Calculated properties

PBEsol predicts that NiAs-type NiTe (biaxially strained by -1.5% in the (0001) plane, cell otherwise fixed) (remark: without LO-TO splitting) has a highest-frequency Γ mode without LO–TO splitting of 221 cm-1.

EAM (force field) predicts that Ti3Al (P63/mmc) (-2.25% biaxial strain in the (0001) plane) (remark: without LO-TO splitting) has a highest-frequency Γ mode without LO–TO splitting of 421 cm-1.

MACE-MPA-0 (machine-learned potential) predicts that Ti2Pt2GeSi (Pmn21) (remark: without LO-TO splitting) has a highest-frequency Γ mode without LO–TO splitting of 363 cm-1.

LDA gives 1T-TiS<sub>2</sub> (+1% equibiaxial strain in (0001)) (remark: without LO-TO splitting) a highest-frequency Γ mode without LO–TO splitting of 380 cm-1.

MEAM (force field) predicts that hexagonal close-packed Y (biaxially strained by +2.4% in the (0001) plane, cell otherwise fixed) (remark: without LO-TO splitting) has a highest-frequency Γ mode without LO–TO splitting of 130 cm-1.

PET-OMat-S (machine-learned potential) gives monoclinic Co<sub>2</sub>PtIrSi<sub>4</sub> (Pm, #6) (remark: without LO-TO splitting) a highest-frequency Γ mode without LO–TO splitting of 422 cm-1.

PET-MAD-S 1.6 (machine-learned potential) predicts that rhombohedral Na<sub>4</sub>PtPdF<sub>12</sub> (R-3m, #166) (remark: without LO-TO splitting) has a highest-frequency Γ mode without LO–TO splitting of 663 cm-1.

PBEsol gives rutile SnO2 (P42/mnm) (-3% uniaxial strain along [001]) (remark: without LO-TO splitting) a highest-frequency Γ mode without LO–TO splitting of 740 cm-1. In experiments on unstrained SnO2 (rutile, P42/mnm), the highest zone-centre phonon is 782 cm⁻¹ (single crystal, B2g, Raman active).

PBEsol predicts that trigonal SrMg<sub>2</sub>CO (P3m1, #156) (-2.4% equibiaxial strain in (10-10)) (remark: without LO-TO splitting) has a highest-frequency Γ mode without LO–TO splitting of 523 cm-1.

SevenNet-0 (machine-learned potential) predicts that L12 Pt<sub>3</sub>In (remark: without LO-TO splitting) has a highest-frequency Γ mode without LO–TO splitting of 143 cm-1.

LDA gives tetragonal ZrSi<sub>5</sub>N<sub>8</sub> (I-4, #82) (remark: without LO-TO splitting) a highest-frequency Γ mode without LO–TO splitting of 980 cm-1.

SevenNet-l3i5 (machine-learned potential) predicts that tetragonal TaNbN<sub>2</sub> (P4/mmm, #123) (remark: without LO-TO splitting) has a highest-frequency Γ mode without LO–TO splitting of 495 cm-1.

MACE-MPA-0 (machine-learned potential) predicts that orthorhombic KBiHf<sub>2</sub>O<sub>6</sub> (Pmm2, #25) (remark: without LO-TO splitting) has a highest-frequency Γ mode without LO–TO splitting of 733 cm-1.

PBE+D3 predicts that trigonal Se (P3<sub>1</sub>21, #152) (remark: without LO-TO splitting) has a highest-frequency Γ mode without LO–TO splitting of 206 cm-1. Experimentally, it has a highest zone-centre phonon of 233 cm⁻¹ (trigonal, vibrational spectroscopy).

rigid-ion Morse (force field) predicts that SnGeSi2O8 (P3m1) (remark: without LO-TO splitting) has a highest-frequency Γ mode without LO–TO splitting of 1146 cm-1.

PET-OMAD-S (machine-learned potential) gives tetragonal Al<sub>2</sub>PAs (P-4m2, #115) (remark: without LO-TO splitting) a highest-frequency Γ mode without LO–TO splitting of 409 cm-1.

MACE-MPA-0 (machine-learned potential) gives Co4SiGe3 (R3) (remark: without LO-TO splitting) a highest-frequency Γ mode without LO–TO splitting of 371 cm-1.

r²SCAN gives tetragonal In<sub>2</sub>GaAlP<sub>4</sub> (P-4m2, #115) (remark: without LO-TO splitting) a highest-frequency Γ mode without LO–TO splitting of 431 cm-1.

PBEsol predicts that orthorhombic Ga<sub>2</sub>AlN<sub>3</sub> (Imm2, #44) (-1% strain applied along the [010] axis) (remark: without LO-TO splitting) has a highest-frequency Γ mode without LO–TO splitting of 706 cm-1.

MACE-MPA-0+D3(BJ) (machine-learned potential) predicts that monoclinic CuMn<sub>2</sub>AsSe<sub>4</sub> (Cm, #8) (remark: without LO-TO splitting) has a highest-frequency Γ mode without LO–TO splitting of 238 cm-1.

PBEsol predicts that cubic SrHfSe<sub>3</sub> (Pm-3m, #221) (remark: without LO-TO splitting) has a highest-frequency Γ mode without LO–TO splitting of 229 cm-1.

PBE gives trigonal GeZnO<sub>2</sub> (P3m1, #156) (remark: without LO-TO splitting) a highest-frequency Γ mode without LO–TO splitting of 520 cm-1.

PET-MAD-S 1.6+D3(BJ) (machine-learned potential) gives monoclinic Ga<sub>4</sub>PAs<sub>2</sub>Sb (Cm, #8) (remark: without LO-TO splitting) a highest-frequency Γ mode without LO–TO splitting of 347 cm-1.

Stillinger-Weber (force field) gives Zn2STe (R3m) (remark: without LO-TO splitting) a highest-frequency Γ mode without LO–TO splitting of 419 cm-1.

MACE-MPA-0 (machine-learned potential) predicts that tetragonal Sr<sub>2</sub>TiNbO<sub>6</sub> (P4/mmm, #123) (remark: without LO-TO splitting) has a highest-frequency Γ mode without LO–TO splitting of 562 cm-1.

r2SCAN+D3(BJ) predicts that 1T-TiSe2 (P-3m1) (remark: without LO-TO splitting) has a highest-frequency Γ mode without LO–TO splitting of 308 cm-1.

PET-MAD-S 1.6 (machine-learned potential) predicts that trigonal V<sub>2</sub>TiC<sub>3</sub> (P-3m1, #164) (remark: without LO-TO splitting) has a highest-frequency Γ mode without LO–TO splitting of 696 cm-1.

MACE-MPA-0 (machine-learned potential) predicts that orthorhombic PtCoNi<sub>2</sub>B<sub>2</sub> (Fmm2, #42) (remark: without LO-TO splitting) has a highest-frequency Γ mode without LO–TO splitting of 477 cm-1.

PET-OMat-S (machine-learned potential) predicts that trigonal HgZnTe<sub>2</sub> (P3m1, #156) (+0.5% strain applied along the [0001] axis) (remark: without LO-TO splitting) has a highest-frequency Γ mode without LO–TO splitting of 162 cm-1.

PET-OMAD-S (machine-learned potential) gives InBN2 (R3m) (remark: without LO-TO splitting) a highest-frequency Γ mode without LO–TO splitting of 1148 cm-1.

MACE-MPA-0 (machine-learned potential) gives tetragonal Zn<sub>2</sub>NCl (P-4m2, #115) (remark: without LO-TO splitting) a highest-frequency Γ mode without LO–TO splitting of 490 cm-1.

PBEsol gives wurtzite GaSb (P63mc) (+3.38% shear strain between [1-100] and [11-20]) (remark: without LO-TO splitting) a highest-frequency Γ mode without LO–TO splitting of 221 cm-1. In experiments on GaSb (F-43m), the highest zone-centre phonon is 226 cm⁻¹ (by Raman scattering, on a bulk sample).